Within r2SCAN, YSc$_{2}$Al$_{3}$ in #123 (remark: metallic, and in good metals electrons carry most of the heat) is found to have a bulk over shear modulus of 1.70, a longitudinal sound speed of 6.18 km/s, a transverse sound speed of 3.55 km/s, a mean sound speed of 3.94 km/s, a Debye temperature of 429 K and a minimum lattice thermal conductivity of 0.99 W/(m K).

TlCr$_{3}$S$_{5}$ in #12 was studied in r2SCAN, where its bulk over shear modulus equals 1.63, its longitudinal sound speed equals 4.58 km/s, its transverse sound speed equals 2.66 km/s, its mean sound speed equals 2.96 km/s, its Debye temperature equals 329 K and its minimum lattice thermal conductivity equals 0.77 W/(m K).

Within r2SCAN, VZnGa in #129 (remark: metallic, and in good metals electrons carry most of the heat) is found to have a bulk over shear modulus of 1.71, a longitudinal sound speed of 4.95 km/s, a transverse sound speed of 2.84 km/s, a mean sound speed of 3.15 km/s, a Debye temperature of 383 K and a minimum lattice thermal conductivity of 0.99 W/(m K).

Ga in Cmcm was studied in r2SCAN (remark: metallic, and in good metals electrons carry most of the heat), where its bulk over shear modulus equals 3.12, its longitudinal sound speed equals 3.73 km/s, its transverse sound speed equals 1.77 km/s, its mean sound speed equals 1.99 km/s, its Debye temperature equals 225 K and its minimum lattice thermal conductivity equals 0.58 W/(m K). As measured, Ga (Cmce) has a mean speed of sound of 2.965 km/s (single crystal, 4.2 K) and a Debye temperature of 325 K (compiled low-temperature limit).